Calculated properties

compound & symmetry & case & functional & remark & result & measured \\
\hline
Li2NdMn3 & P6/mmm & - & PBE & - & lattice constant a 8.983 Å; lattice constant c 4.562 Å & - \\
rhodium ditelluride & Pnnm & - & SCAN & doubtful: it includes the strain energy of another functional's geometry & energy of formation -0.47 eV per atom & - \\
manganese telluride & P63/mmc & -1.2% biaxial strain in the (0001) plane & PET-OMat-S (machine-learned potential) & doubtful: it relaxed to a cell whose proportions differ from the given one's by over 8% & volume 23.1 Å³ per atom & unstrained MnTe (Fm-3m): volume = 26.73 Å³/atom (diffraction) \\
ScSn3Si4 & Pm-3m & -0.75% biaxial strain in the (001) plane & PW91 & - & density of states within about 0.2 eV of the Fermi level 0.607 states/eV per atom & - \\
Cu5NiSn2 & Amm2 & - & RPBE & - & theoretical band gap 0.00 eV & - \\
InGa6P2Sb5 & R3m & - & MACE-MPA-0 (machine-learned potential) & - & volume 28.0 Å³ per atom & - \\
Na2SrGeS4 & I-42m & +3% uniaxial strain along [001], other dimensions held & PBEsol & - & energy relative to the unstrained cell 3.303 meV/atom; uniaxial stress, positive in tension 1.656 GPa & - \\
Sr2AlFeO6 & P4/mmm & - & PBEsol & - & density 5.465 g/cm³; mean distance to the nearest neighbour 2.018 Å; lattice constant a 3.766 Å; lattice constant c 7.586 Å; mean distance from the Al site to its 6 nearest neighbours 1.914 Å & - \\
ScAlGa2N4 & Pm & - & r²SCAN+D3(BJ) & doubtful: it includes the strain energy of another functional's geometry & energy of formation -1.19 eV per atom & - \\
NbWCN & P3m1 & - & PBEsol & - & lattice constant a 2.917 Å; lattice constant c 5.716 Å; density 11.93 g/cm³; mean distance to the nearest neighbour 2.186 Å & - \\
WMo3Te8 & Pmm2 & - & rVV10 & - & lattice constant a 3.599 Å; lattice constant b 14.23 Å; lattice constant c 6.233 Å; density 7.765 g/cm³; mean distance to the nearest neighbour 2.765 Å; shortest distance from Mo to its first shell of neighbours 2.765 Å & - \\
L12 Fe3Ge & - & - & CHGNet 0.3.0 (machine-learned potential) & - & volume 11.7 Å³ per atom & Fe3Ge (P63/mmc): volume = 12.21 Å³/atom (diffraction) \\
A-site-ordered BaLaMn2O6 & - & spins alternating (001) planes & PBE & - & lattice constant a 3.973 Å; lattice constant c 7.719 Å; density 6.571 g/cm³; mean distance to the nearest neighbour 2.113 Å & - \\
MgLi2Sn & Fm-3m & - & SevenNet-l3i5 (machine-learned potential) & - & energy of formation -0.32 eV per atom & - \\
tetragonal CsAuCl3 perovskite & I4/mmm & +0.8% uniaxial strain along [001] & PBEsol & - & energy relative to the unstrained cell 0.115 meV/atom; uniaxial stress, positive in tension 0.253 GPa & - \\
InAlP2 & P-4m2 & -1% biaxial strain in the (001) plane & WC & - & theoretical band gap 1.33 eV & In0.5Al0.5P (zincblende random alloy, F-43m): smallest direct gap = 2.6 eV (film, low-temperature optical absorption) \\